Calculated properties

tetragonal CuZnS$_{2}$ [P-4m2] by DFT-PBEsol → incompressibility 86 GPa
Ge5STe4 [Cm], -1.2% biaxial strain in the (001) plane by DFT-r2SCAN → maximum first-shell Te–neighbour separation r$_{max}$ 3.300 Å, ε$_{⊥}$ (normal to the (001) plane) 0.938 %
HfSeS [P-3m1], -3% biaxial strain in the (0001) plane by PBE+D3(BJ) → mean biaxial stress (tension positive) -4.608 GPa
hexagonal Mg$_{2}$TeSe [P-6m2] by DFT-PBE → D$_{calc}$ 4.452 g cm⁻³, mean NN distance 2.853 Å, cell parameter a 4.051 Å, unit-cell edge length c 6.697 Å, Mg-site bond length averaged over the 8 nearest neighbours 2.995 Å
rock salt lanthanum monosulfide by WC → volume per atom 24.5 Å³/atom [experimental value: volume = 25.08 Å³/atom (diffraction)]
Ge$_{2}$P$_{2}$Te, two-dimensional (2D) nanosheet, both in-plane lattice constants changed by -1.2% by r2SCAN+D3(BJ) → DOS within ~0.2 eV of E$_{F}$ 0.342 states/eV per atom, E$_{strain}$ 3.856 meV/atom, average in-plane stress (tensile positive) -2.314 N/m
tetragonal TaCoCuAl [P4mm] by PET-OMat-S (machine-learned potential) → incompressibility 166 GPa
monoclinic MgScGaSnN$_{4}$ [Pm], +3.6% biaxial strain parallel to (100) by DFT-PBEsol → theoretical minimum direct band gap 1.029 eV
trigonal Mg$_{3}$Li$_{2}$Au [P-3m1] by RPBE → theoretical E$_{g}$ 0.00 eV
tetragonal Ca$_{3}$In$_{2}$ [P4/mbm] by SevenNet-l3i5 (machine-learned potential) → polycrystalline shear modulus in the Voigt-Reuss-Hill approximation 12.16 GPa, Young's modulus E in the Hill approximation 32.18 GPa, stiffness matrix element C11 50.06 GPa, stiffness matrix element C12 21.85 GPa, stiffness matrix element C13 26.35 GPa, stiffness matrix element C33 30.93 GPa
Mn2Sb [P4/nmm], spins alternating (100) planes by DFT-PBEsol → DOS within ~0.2 eV of E$_{F}$ 1.118 states/eV per atom
orthorhombic ZrTi$_{3}$S$_{8}$ [C222], -1.5% biaxial strain parallel to (001) by DFT-r2SCAN → DOS within ~0.4 eV of E$_{F}$ 0.141 states/eV per atom, E$_{strain}$ 2.861 meV/atom, mean biaxial stress (tension positive) -1.316 GPa